With BLYP, we obtain for Mn3FeNi2 (P4/mmm) (-3% biaxial strain in the (110) plane) (remark: doubtful: the cells may be in different spin or electronic states, so their differences needn't come from the stated change) a net spin moment of 2.0 μ_B/atom.
With OFR2, we obtain for MnPt2Ni2 (C2/m, no. 12) a net spin moment of 1.1 μ_B/atom.
Calculations on FePd2Cu (P4/mmm, no. 123) (uniaxial strain ∥ [001]: -1.5%) with r2SCAN+rVV10 yield a net spin moment of 0.9 μ_B/atom.
With DFT (LDA), we obtain for NiFeSe2 (P-4m2, no. 115) (remark: not the ground state) a net spin moment of 0.4 μ_B/atom.
With DFT (LDA), we obtain for MnPd2In (Fm-3m) (at 2.5 GPa) a net spin moment of 1.0 μ_B/atom.
Calculations on ScNiCoIn (F-43m, no. 216) with DFT-r2SCAN yield a net spin moment of 0.3 μ_B/atom.
Calculations on KDyTe2 (R-3m) with PBEsol+U yield a net spin moment of 1.2 μ_B/atom.
Calculations on L12 Mn3Ge (Pm-3m) (-1.2% uniaxial strain along [001]) with DFT-PBEsol yield a net spin moment of 1.2 μ_B/atom. As measured, unstrained Mn3Ge (D0_22, I4/mmm) has a saturation moment per atom of 0.23 μB (298 K, composition Mn3.4Ge).
Calculations on Mn3CuN (P-4m2, no. 115) with DFT-r2SCAN yield a net spin moment of 0.0 μ_B/atom.
Calculations on CrFe2Rh (I4/mmm) with DFT-PBEsol (remark: doubtful) yield a net spin moment of 0.6 μ_B/atom.
Calculations on defect chalcopyrite MnGa2Se4 with vdW-DF2 yield a net spin moment of 0.7 μ_B/atom.
With DFT-HSE06, we obtain for MnHg3Se4 (P-42m, no. 111) a net spin moment of 0.0 μ_B/atom.
With WC, we obtain for L12 Ni3Mn (in the Ni3Pd lattice) a net spin moment of 1.2 μ_B/atom. In the lab, unstrained Ni0.75Mn0.25 (Pm-3m) shows a saturation moment per atom of 1.02 μB (atomically ordered).
With DFT-r2SCAN, we obtain for CuAl2-type FeGe2 (uniaxial strain ∥ [001]: -1.6%) a net spin moment of 0.6 μ_B/atom.
With DFT-r2SCAN, we obtain for gamma-Ni2SiO4 (+0.8% isotropic strain within the (110) plane) a net spin moment of 0.6 μ_B/atom.
With HISS, we obtain for TiCu (Pmmm, no. 47) (in the TiIr lattice) a net spin moment of 0.7 μ_B/atom.
With rev-vdW-DF2+SOC, we obtain for Mn2SnS4 (Cmmm, no. 65) a net spin moment of 0.0 μ_B/atom.
Calculations on CuSeO3 (P-1, no. 2) with r2SCAN+D3(BJ) (remark: not the ground state) yield a net spin moment of 0.2 μ_B/atom. Experimentally, CuSeO3 (Pnma) has a saturation moment per atom of 0.16 μB (powder, SQUID magnetometry in 1 T).
With DFT-r2SCAN, we obtain for BaIrH6 (R-3m, no. 166) a net spin moment of 0.1 μ_B/atom.
With SCAN+rVV10, we obtain for Pt2NiGa (P4/mmm, no. 123) a net spin moment of 0.2 μ_B/atom.
Calculations on TiGe (Imm2, no. 44) (in the SnGe lattice) with DFT-HSE06 yield a net spin moment of 0.8 μ_B/atom.
Calculations on HfMnCuRh (F-43m, no. 216) (in the HfMnIrRh lattice) with mBEEF yield a net spin moment of 1.1 μ_B/atom.
Calculations on FeCu4S4 (I-42m, no. 121) (uniaxial strain ∥ [001]: +2%) with DFT-HSE06 yield a net spin moment of 0.4 μ_B/atom.
Calculations on Co3Ga2Ge (Cmmm, no. 65) with DFT (LDA) yield a net spin moment of 0.2 μ_B/atom.